[DFT (PBE)] W in Im-3m: density of states within about 0.2 eV of the Fermi energy = 0.452 states/eV per atom, average Fermi velocity = 7.935 10⁵ m/s, G_VRH = 147.6 GPa, Hill-averaged Young's modulus = 381.3 GPa, elastic constant C11 = 511.9 GPa, elastic constant C12 = 202.1 GPa [expt.: shear modulus 157 GPa (polycrystal, 298 K), Young's modulus 407 GPa (bcc, 293 K), C11 523.3 GPa (single crystal, 300 K, adiabatic), C12 205 GPa (single crystal, 293 K)]
[PBEsol+D3(BJ)] AlGa₂As₃ in P3m1, trigonal: lowest optical-branch frequency at the BZ center (negative for an imaginary mode) = 55.35 cm⁻¹
[HSE06@PBE] ferroelectric NbLiO₃, +1% [11̄00] uniaxial strain, lateral dimensions fixed: computed E_g (direct) = 5.454 eV [expt.: unstrained NbLiO3 (R3c): smallest direct gap 3.9 eV (single crystal, 298 K, direct transition)]
[DFT-LDA] MgSrF₄ in Pmn2₁, orthorhombic: cell volume per atom = 11.8 Å^3/atom [expt.: MgSrF4 (P21): volume 13.31 Å³/atom (298 K, diffraction)]
[r2SCAN meta-GGA] In2TeS in Fmmm, -2% biaxial strain in the (100) plane: cell volume per atom = 29.3 Å^3/atom
[HSE06 hybrid DFT] Hf2ZrGeO8 in P-4m2: computed E_g (direct) = 2.315 eV
[MACE-MPA-0 (machine-learned potential)] CdZn2O3 in P3m1, +1% biaxial strain in the (0001) plane: strain energy E_s = 1.339 meV atom⁻¹, average in-plane stress (tensile positive) = 1.540 GPa
[DFT (PBE)] LiF₂H in R3̄m, rhombohedral, +1% biaxial strain parallel to (0001): lattice strain Δd/d_0 of the (0001) planes = -0.278 %